## Mg₂RuTb [P4mm]
r2SCAN results
volume: 20.9 Å³ per atom

## Ni4BeB [P6222]
r2SCAN results
net moment: 0.00 μB per atom

## Co₂FeGa [Fm3̄m]
PBE results
energy of formation: -0.22 eV per atom
experiment: formation enthalpy -103 kJ/mol (give or take 0.027, at 298 K, by direct synthesis calorimetry)

## K₂Se₃Te [Cc]
r2SCAN+rVV10 results
density: 3.62 g/cm³
cohesive energy: 2.90 eV/atom